Computed values

formula, space group, theory, remark, result, measured
TaNi2B2, I4/mmm, r2SCAN, -, calculated band gap Eg 0.00 eV, -
cubic K3TaTe4, "I-43m, No. 217", HSE06, -, calculated band gap Eg 1.91 eV, -
orthorhombic Mn3Co6Sn2As, "Cmcm, No. 63", r2SCAN, -, magnetic moment per atom 1.35 Bohr magnetons per atom, -
trigonal TiVW2C4, "P-3m1, No. 164", r2SCAN, -, ΔHf -0.42 eV atom⁻¹, -
monoclinic Rb5AuBi2, "C2/m, No. 12", r2SCAN, -, ΔHf -0.51 eV atom⁻¹, -
Si2N3H, Cmc21, PBE, -, magnetic moment per atom 0.00 Bohr magnetons per atom, -
rhombohedral CaNi2Rh, "R-3m, No. 166", PBE, -, atomic volume 15.6 Å3/atom, -
triclinic NiHPO4·4H2O, "P1, No. 1", PBEsol, -, magnetic moment per atom 0.00 Bohr magnetons per atom, -
lithium azide (LiN3), C2/m, PBE, -, calculated direct gap Eg^dir 4.15 eV, -
cubic thallium hexafluorosilicate, "Fm-3m, No. 225", r²SCAN+rVV10, without LO-TO splitting, highest Γ-point phonon frequency 715 cm⁻¹, "highest zone-centre phonon 690 cm⁻¹ (powder, ATR infrared spectroscopy)"
monoclinic SbAsO3, "P21/c, No. 14", r2SCAN, -, ρ 4.49 g/cm³; energy above the convex hull of competing phases 34 meV atom⁻¹; cohesive energy 4.11 eV atom⁻¹, -
RbLiCl2, I4/mcm, r²SCAN+rVV10, -, ρ 2.77 g/cm³; cohesive energy 3.43 eV atom⁻¹, -
monoclinic KCr3S5, "P21/m, No. 11", PBE, -, atomic volume 19.2 Å3/atom, -
orthorhombic Sr2TmNbO6, "Imm2, No. 44", GW (G0W0 from r²SCAN), 4f levels left out, calculated band gap Eg 5.12 eV, -
trigonal Rh6Pt3B, "P-31m, No. 162", r2SCAN, -, ΔHf -0.07 eV atom⁻¹, -
MnF4, I41md, r2SCAN, -, atomic volume 11.4 Å3/atom, -